Simulation summary

Mg2CdZnTeSO2 [Pm, No. 6]
functional: DFT (r2SCAN)
remark: doubtful: the gap is so narrow that the bands may be inverted
electron effective mass: 0.21 m_e

argutite (GeO2), Sb(Ge) center, 1 out of 8
functional: PBE+D3(BJ)
remark: doubtful: it includes the strain energy of another functional's geometry
substitution energy: 1.85 eV

SrCaMg4 [P63mc]
functional: DFT (PBEsol)
density: 2.146 g/cm³
mean distance to the nearest neighbour: 3.272 Å
lattice constant a: 6.335 Å
lattice constant c: 10.02 Å
mean distance from Ca to its 16 nearest neighbours: 3.714 Å
mean distance from Sr to its 16 nearest neighbours: 3.714 Å

Fe5Ni2 (100) [C2/m, No. 12], 12.2 Å thick
functional: DFT (PBEsol)
surface energy: 2.70 J/m2

Zr3CN [R-3], neutral C-on-N antisite, 30-atom cell
functional: r2SCAN+D3(BJ)-ATM
density of states within about 0.4 eV of the Fermi level: 0.584 states/eV per atom

InGaAsSb (11-20) [P3m1, No. 156], 8.7 Å thick
functional: DFT (PBE)
mean distance to the nearest neighbour: 2.596 Å
distance between the film's outermost nuclei: 7.666 Å
shortest distance between two atoms: 2.485 Å

InGa3P4 [R3m], neutral Ga vacancy (site 3 of 3), 32-atom cell
functional: DFT (PBEsol)
mean outward shift of the defect site's first shell of neighbours: -0.121 Å
largest shift of a host atom: 0.253 Å

graphite (C) [P63/mmc, No. 194], sheet, 3-layer-thick film
functional: DFT-LDA
work function: 4.51 eV
experiment: C (graphene monolayer, P63/mmc): work function = 4.4 eV (monolayer, UPS)

Fe3CoNi2 [C2/m, No. 12]
functional: MEAM (force field)
remark: doubtful: it relaxed to a cell whose proportions differ from the given one's by over 8%
bulk modulus: 191 GPa

Ca3ZnF8 [Pm-3m, No. 221]
functional: rSCAN
electron effective mass: 0.57 m_e

ordered In0.5Al1.5O3 [R3, No. 146], Si(In) center, 1 out of 4
functional: PBE+D3(BJ)
computed widest gap near the Fermi level: 3.736 eV
computed gap between filled and empty levels: 0.000 eV

CuSbS2 (100) [Pmn21, No. 31], 7.7 Å thick
functional: DFT (PBE)
remark: doubtful
density of states within about 0.2 eV of the Fermi level: 0.184 states/eV per atom

TaVO5 (010) [P21/m, No. 11], 3.7 Å thick
functional: PET-OMAD-S (machine-learned potential)
surface energy: 0.53 J/m2

rutile MgF2
functional: SevenNet-0 (machine-learned potential)
volume: 11.3 Å³/atom
experiment: volume = 10.73 Å³/atom (diffraction)

Ba2ZnTeO6 [Fm-3m]
functional: DFT (PBE)
volume: 14.5 Å³/atom

YAl2GaN4 [P2/m, No. 10]
functional: HSE06@PBE
computed band gap: 1.89 eV